Pb$_2$SSe (P4mm, No. 99) by DFT-LDA => bulk modulus B 55 GPa
Gd$_2$Au$_2$GaP (P$\bar{6}$m2, No. 187) by r2SCAN meta-GGA => DOS at E$_F$ 0.543 states/eV per atom, highest spin moment of any atom 7.116 μB
HfZrTa$_2$O$_8$ (Pmmm, No. 47) by PBE+U => electronic DOS in a window of about ±0.4 eV centered on the Fermi energy 0.379 states/eV per atom
Ni4Cu3In7 (P3m1), at 10 GPa by DFT (PBE) (remark: doubtful) => cell volume per atom 16.8 Å3/atom
Ti$_3$ZrNb$_2$N$_6$ (P3m1, No. 156), at 4 gigapascals by r2SCAN meta-GGA => length of lattice vector a 3.057 Å, length of lattice vector c 15.15 Å, density 6.834 g/cm³, mean nearest-neighbour distance 2.147 Å, minimum first-shell distance around Ti 2.106 Å, maximum distance from Ti to its first-shell neighbors 2.148 Å
wurtzite InAs (P6$_3$mc, No. 186), +2.4% (11$\bar{2}$0) biaxial strain by r2SCAN+D3(BJ) => ΔE vs. the undeformed cell 10.34 meV atom⁻¹, mean in-plane stress σ$_∥$ (positive = tensile) 2.593 GPa
Ga$_2$AlAs$_3$ (Imm2, No. 44), -0.8% axial strain in the [010] direction by PBEsol+D3(BJ) => calculated E$_g$^dir 1.066 eV
Sn$_3$HfO$_8$ (P2, No. 3) by MACE-MPA-0 (machine-learned potential) => cell volume per atom 12.4 Å3/atom
wurtzite GaAs (P6$_3$mc, No. 186) by DFT (PBE) => cell volume per atom 24.2 Å3/atom [lab value: GaAs (F-43m): volume 22.59 Å³/atom (diffraction)]
hcp Ag (P6$_3$/mmc, No. 194), +2.4% (10$\bar{1}$0) biaxial strain by DFT-LDA => electronic DOS in a window of about ±0.2 eV centered on the Fermi energy 0.284 states/eV per atom, ⟨v$_F$⟩ 13.27 10⁵ m/s, mean in-plane stress σ$_∥$ (positive = tensile) 3.478 GPa
4H-SiC (P6$_3$mc, No. 186), +1.6% (11$\bar{2}$0) biaxial strain by PET-OMAD-S (machine-learned potential) => ΔE vs. the undeformed cell 8.445 meV atom⁻¹, mean in-plane stress σ$_∥$ (positive = tensile) 7.999 GPa
SnSbBr (P3m1) by PBE+D3(BJ) => ⟨v$_F$⟩ 3.964 10⁵ m/s
TiPtS$_2$Se$_2$ (P2/m, No. 10) by optB88-vdW => calculated electronic band gap 0.28 eV
Au (Fm-3m) by r2SCAN+D3(BJ) => cell volume per atom 17.3 Å3/atom [lab value: volume 16.88 Å³/atom (293 K, diffraction)]
GaMgInO$_4$ (R3m, No. 160) by DFT (PBEsol) (remark: doubtful) => directionally averaged hole effective mass (harmonic mean) 2.873 m0
MnFeP$_2$S$_6$ (C2, No. 5), +0.75% axial strain in the [010] direction by rev-vdW-DF2 => length of lattice vector a 5.890 Å, b 10.29 Å, length of lattice vector c 6.582 Å, density 3.180 g/cm³, mean nearest-neighbour distance 2.143 Å, minimum first-shell distance around S 2.052 Å
MgSc2GeO6 (P21/c), at 15 GPa by optB88-vdW => calculated electronic band gap 4.66 eV
SnSi$_2$ (P3m1, No. 156) by DFT-LDA => cell volume per atom 23.7 Å3/atom
Ba$_2$SrO$_3$ (P$\bar{3}$m1, No. 164), at 1 gigapascals by DFT (PBE) => cell volume per atom 20.3 Å3/atom
Al$_2$BN$_3$, 2D form, in-plane ε$_{xx}$ = ε$_{yy}$ = +2% by PET-MAD-S 1.6 (machine-learned potential) => ΔE vs. the undeformed cell 22.83 meV atom⁻¹, avg. in-plane σ$_{2D}$ (tension > 0) 4.770 N/m
SnO (Pmn21) by r2SCAN+rVV10 (remark: doubtful: it includes the strain energy of another functional's geometry) => formation enthalpy -1.35 eV atom⁻¹ [lab value: SnO (P4/nmm): formation enthalpy -285.8 kJ/mol (298 K)]
Zn$_7$Se$_2$Te$_5$ (R3m, No. 160) by DFT (PBE) => CBM effective mass 0.08 m0
Nb$_3$V$_3$As$_2$ (R32, No. 155), +1.6% axial strain in the [11$\bar{2}$0] direction by SevenNet-l3i5 (machine-learned potential) => ΔE vs. the undeformed cell 2.384 meV atom⁻¹, uniaxial normal stress (compression negative) 3.138 GPa
HfTiI$_8$ (P2, No. 3) by PBE+D3(BJ) => cell volume per atom 38.1 Å3/atom